First-principles data

Task: estimate the HSE06 result for C3H4KN7O [P21].
Answer: electronic permittivity 2.59, refractive index 1.61, birefringence 0.316, reflectance below the gap 0.054 and electronic polarisability 14.0 Å³ per formula unit

Q: What does r2SCAN and r2SCAN+rVV10 give for Sb1 Sc1 Te3 [#62]?
A: The electronic permittivity is 12.8, the ionic permittivity is 13.9, the refractive index is 3.58, the birefringence is 0.351, the reflectance below the gap is 0.318 and the electronic polarisability is 30.9 Å³ per formula unit.

Q: What does HSE06 give for Gd3Ga5O12 garnet?
A: The electronic permittivity is 3.75, the refractive index is 1.94, the birefringence is 0.000, the reflectance below the gap is 0.102 and the electronic polarisability is 27.0 Å³ per formula unit.
Experiment gives it a refractive index of 1.97 (garnet, single crystal, at 589 nm).

Task: estimate the r2SCAN and r2SCAN+rVV10 result for S3 Sb2 [#2].
Answer: electronic permittivity 6.87, ionic permittivity 3.68, refractive index 2.62, birefringence 0.190, reflectance below the gap 0.201 and electronic polarisability 22.1 Å³ per formula unit
Measurements on S3 Sb2 (amorphous) find a refractive index of 3.148 (at 633 nm, ellipsometry). Measurements on S3 Sb2 (phase not stated) find an electronic permittivity of 9.5 (single crystal, along c, 90 K, far-infrared reflectivity). Measurements on S3 Sb2 (stibnite, Pnma) find a size of the birefringence of 0.22 (single crystal, at 656 nm, difference of two measured principal indices).

Task: estimate the HSE06 result for BaMn2V2O8 [I41/acd].
Answer: electronic permittivity 4.19, refractive index 2.05, birefringence 0.034, reflectance below the gap 0.118 and electronic polarisability 21.2 Å³ per formula unit

Task: estimate the r2SCAN and r2SCAN+rVV10 result for P2 S3 Se3 Sn1 [#146].
Answer: electronic permittivity 7.41, ionic permittivity 3.75, refractive index 2.72, birefringence 0.629, reflectance below the gap 0.214 and electronic polarisability 35.8 Å³ per formula unit

Q: What does HSE06 give for Ba2V2O7 [C2/m]?
A: The electronic permittivity is 3.17, the refractive index is 1.78, the birefringence is 0.032, the reflectance below the gap is 0.079 and the electronic polarisability is 20.2 Å³ per formula unit.

Q: What does HSE06 give for Ge3 O8 Si1 [#154]?
A: The electronic permittivity is 2.69, the refractive index is 1.64, the birefringence is 0.021, the reflectance below the gap is 0.059 and the electronic polarisability is 13.7 Å³ per formula unit.

Task: estimate the r²SCAN result for CsUO2(NO3)3 [R-3c].
Answer: electronic permittivity 2.43, ionic permittivity 1.93, refractive index 1.56, birefringence 0.174, reflectance below the gap 0.048 and electronic polarisability 20.4 Å³ per formula unit

Task: estimate the HSE06 result for barium vanadium oxide (BaV2O6) [#12].
Answer: electronic permittivity 3.34, refractive index 1.83, birefringence 0.124, reflectance below the gap 0.086 and electronic polarisability 15.8 Å³ per formula unit

Task: estimate the HSE06 result for CsY(SeO3)Cl2 [P21/c].
Answer: electronic permittivity 2.68, refractive index 1.64, birefringence 0.076, reflectance below the gap 0.058 and electronic polarisability 16.9 Å³ per formula unit

Q: What does HSE06 give for Ti3Ni4Bi4 [I-42m]?
A: The electronic permittivity is 22.1, the refractive index is 4.70, the birefringence is 0.062, the reflectance below the gap is 0.421 and the electronic polarisability is 45.0 Å³ per formula unit.

Task: estimate the r2SCAN and r2SCAN+rVV10 result for CsPrS2 [P63/mmc].
Answer: electronic permittivity 4.66, ionic permittivity 7.52, refractive index 2.16, birefringence 0.169, reflectance below the gap 0.135 and electronic polarisability 16.4 Å³ per formula unit

Task: estimate the HSE06 result for La1 O6 Te1 Y1 [#163].
Answer: electronic permittivity 3.47, refractive index 1.86, birefringence 0.091, reflectance below the gap 0.091 and electronic polarisability 14.5 Å³ per formula unit

Task: estimate the r2SCAN+U and HSE06 result for Co3TeO6 [R3].
Answer: electronic permittivity 4.29, ionic permittivity 7.20, refractive index 2.07, birefringence 0.052, reflectance below the gap 0.122 and electronic polarisability 13.5 Å³ per formula unit

Task: estimate the r2SCAN and r2SCAN+rVV10 result for magnesium indium sulfide (Mg3In2S6) [#146].
Answer: electronic permittivity 4.50, ionic permittivity 3.53, refractive index 2.12, birefringence 0.003, reflectance below the gap 0.129 and electronic polarisability 34.4 Å³ per formula unit

Task: estimate the r2SCAN and HSE06 result for barium copper vanadium oxide (BaCu2V2O8) [#122].
Answer: electronic permittivity 4.17, ionic permittivity 7.98, refractive index 2.04, birefringence 0.012, reflectance below the gap 0.117 and electronic polarisability 20.4 Å³ per formula unit

Task: estimate the r2SCAN and HSE06 result for MnSe [P63mc].
Answer: electronic permittivity 5.34, ionic permittivity 2.50, refractive index 2.31, birefringence 0.028, reflectance below the gap 0.157 and electronic polarisability 7.06 Å³ per formula unit
When MnSe (Fm-3m) is measured, the refractive index is 2.83 (long-wavelength limit, n infinity). When MnSe (α, Fm-3m) is measured, the electronic permittivity is 8 (between 0.1 and 1.0 eV, infrared reflectivity dispersion analysis).

Task: estimate the HSE06 result for Ag1 As2 Nb1 O8 [#164].
Answer: electronic permittivity 3.72, refractive index 1.93, birefringence 0.014, reflectance below the gap 0.100 and electronic polarisability 18.9 Å³ per formula unit

Q: What does r²SCAN give for zircon-type LuPO4 [I41/amd]?
A: The electronic permittivity is 3.17, the ionic permittivity is 5.48, the refractive index is 1.78, the birefringence is 0.094, the reflectance below the gap is 0.079 and the electronic polarisability is 6.89 Å³ per formula unit.
Measurements on it find a refractive index of 1.675 (at 589 nm, in the basal plane).

Q: What does r²SCAN give for Cl2 O7 Sm2 Ta2 [#12]?
A: The electronic permittivity is 4.51, the ionic permittivity is 18.0, the refractive index is 2.12, the birefringence is 0.074, the reflectance below the gap is 0.130 and the electronic polarisability is 24.2 Å³ per formula unit.

Q: What does r2SCAN+U and HSE06 give for Ca3MnN3 [P63/m]?
A: The electronic permittivity is 6.02, the ionic permittivity is 9.16, the refractive index is 2.45, the birefringence is 0.270, the reflectance below the gap is 0.177 and the electronic polarisability is 16.6 Å³ per formula unit.

Task: estimate the HSE06 result for lithium tin sulfide (Li2SnS3) [#15].
Answer: electronic permittivity 5.90, refractive index 2.43, birefringence 0.180, reflectance below the gap 0.174 and electronic polarisability 16.2 Å³ per formula unit

Task: estimate the HSE06 result for Co(VO)2(PO4)2·4H2O [#2].
Answer: electronic permittivity 2.81, refractive index 1.68, birefringence 0.011, reflectance below the gap 0.064 and electronic polarisability 23.5 Å³ per formula unit

Task: estimate the HSE06 result for barium praseodymium palladium oxide (BaPr2PdO5) [#127].
Answer: electronic permittivity 4.75, refractive index 2.18, birefringence 0.076, reflectance below the gap 0.138 and electronic polarisability 18.3 Å³ per formula unit

Task: estimate the r2SCAN and HSE06 result for barium ruthenium oxide (BaRu2O6) [#55].
Answer: electronic permittivity 9.88, ionic permittivity 33.7, refractive index 3.14, birefringence 0.828, reflectance below the gap 0.267 and electronic polarisability 20.7 Å³ per formula unit

Task: estimate the r²SCAN result for lutetium tantalum oxide (LuTaO4) [#88].
Answer: electronic permittivity 4.37, ionic permittivity 17.5, refractive index 2.09, birefringence 0.059, reflectance below the gap 0.124 and electronic polarisability 8.98 Å³ per formula unit
Measurements on LuTaO4 (M'-type fergusonite, P2/a, P2/c) find an electronic permittivity of 4.18 (ceramic, 300 K, infrared reflectivity fit).

Q: What does r2SCAN+U and HSE06 give for chromium oxide (Cr8O21) [#2] (remark: has imaginary modes)?
A: The electronic permittivity is 3.96, the refractive index is 1.99, the birefringence is 0.178, the reflectance below the gap is 0.110, the electronic polarisability is 48.1 Å³ per formula unit and the highest polar longitudinal frequency is 1097 cm-1.

Task: estimate the r²SCAN result for indium gallium oxide (InGaO3) [#148].
Answer: electronic permittivity 4.28, ionic permittivity 9.14, refractive index 2.07, birefringence 0.026, reflectance below the gap 0.121 and electronic polarisability 6.94 Å³ per formula unit

Q: What does HSE06 give for barium vanadium molybdenum oxide (BaVMoO6) [#5]?
A: The electronic permittivity is 4.39, the refractive index is 2.10, the birefringence is 0.413, the reflectance below the gap is 0.125 and the electronic polarisability is 16.6 Å³ per formula unit.

Q: What does r²SCAN give for tantalum oxide (Ta2O5) [#55]?
A: The electronic permittivity is 3.65, the ionic permittivity is 9.01, the refractive index is 1.91, the birefringence is 0.205, the reflectance below the gap is 0.098 and the electronic polarisability is 13.5 Å³ per formula unit.
Measurements on Ta2O5 (phase not stated) find an electronic permittivity of 4.84 (refractive index squared) and a refractive index of 2.24 (single crystal, at 514.5 nm).

Q: What does HSE06 give for La4O4Se2S [Amm2]?
A: The electronic permittivity is 6.01, the refractive index is 2.45, the birefringence is 0.740, the reflectance below the gap is 0.177 and the electronic polarisability is 34.0 Å³ per formula unit.